First-principles data

## LiTa$_{3}$N$_{4}$ (Pmma, orthorhombic)
DFT-r2SCAN results
volume: 10.0 Å^3/atom

## Sc$_{2}$MgAu$_{4}$Al$_{2}$ (Amm2, orthorhombic), NM calculation
DFT-r2SCAN results
volume: 18.3 Å^3/atom

## Ba$_{2}$TiTaO$_{6}$ (Fm-3m, cubic)
DFT-r2SCAN results
volume: 13.3 Å^3/atom

## Ag$_{5}$Fe$_{3}$Al$_{2}$S$_{10}$ (Pm, monoclinic)
DFT-r2SCAN results
volume: 21.0 Å^3/atom

## HBO2 (Pna21)
DFT-r2SCAN results
volume: 6.9 Å^3/atom
measured: HBO2 (P21/c): volume = 8.79 Å³/atom (183 K, diffraction)

## Cs2Mn2VS4 (Ibam)
r²SCAN+rVV10 results
volume: 25.5 Å^3/atom

## Mg$_{10}$Ni$_{5}$O$_{16}$ (I4/mmm, tetragonal)
r²SCAN+U results
volume: 9.4 Å^3/atom

## YNbN$_{2}$ (P6$_{3}$/mmc, hexagonal)
DFT-r2SCAN results
volume: 12.2 Å^3/atom